Simulation summary

When ordered Sr₃As₀.₅P₁.₅ (#8) is calculated with HSE06 hybrid DFT (remark: doubtful: it relaxed to a cell whose proportions differ from the given one's by over 8%), the E_f is -1.2 eV atom⁻¹.

We ran r2SCAN meta-GGA on BaCa₃CdTe₅ (#8) and found that its electron band mass is 0.81 m_0.

We ran GGA-PBEsol on Zr₂TaN₃ (#71) and found that its mean atomic volume is 11 Å^3/atom.

When ThCr2Si2-type LaCo₂P₂ is calculated with r2SCAN+SOC, the DOS within ~0.2 eV of EF is 0.596 states/eV per atom, the maximum site-projected spin moment is 0.669 Bohr magnetons and the largest single-atom μ_orb (magnitude) is 0.012 Bohr magnetons. As measured, it has an ordered moment of 0.4 μB (tetragonal, for Co).

We ran HSE06 hybrid DFT on Sr₂Ga₂Si₂PN₅ (#1) and found that its calculated minimum direct band gap is 3.527 eV.

We ran DFT-LDA on AgZnVO₄ (#82) (-0.8% biaxial strain in the (100) plane) and found that its mean atomic volume is 14 Å^3/atom.

We ran PET-OMat-S (machine-learned potential) on Mg₂PtPd (#123) and found that its c44 is 69.87 GPa, its Voigt-Reuss-Hill Poisson ratio ν_VRH is 0.294, its isotropic aggregate VP is 4.422 km/s, its transverse wave speed cT in a polycrystalline solid is 2.390 km/s and its Debye temperature from elastic constants is 315.3 K.

We ran optPBE-vdW on Cu2TeBr6 (R-3) and found that its c33 is 19.48 GPa, its c44 is 4.14 GPa and its Voigt-Reuss-Hill Poisson ratio ν_VRH is 0.296.

When Sc₂Te₃ (scandium sesquitelluride) (#11) is calculated with revTPSS, the electron band mass is 0.59 m_0.

We ran DFT-LDA on ordered Mg₀.₂Hg₀.₄Zn₀.₄Se (#119) and found that its E_f is -0.6 eV atom⁻¹.

We ran AM05 on AgAlS₂ (silver thioaluminate) (#115) (on the lattice of AgAlSe2) and found that its calculated energy gap is 1.1 eV. Experiment gives unstrained AgAlS2 (I-42d) a band gap of 3.13 eV (single crystal, room-temperature gap).

We ran PET-OMat-S (machine-learned potential) on ordered ZrNb₀.₅Ta₀.₅N₂ (#25) and found that its bulk modulus B is 269 GPa.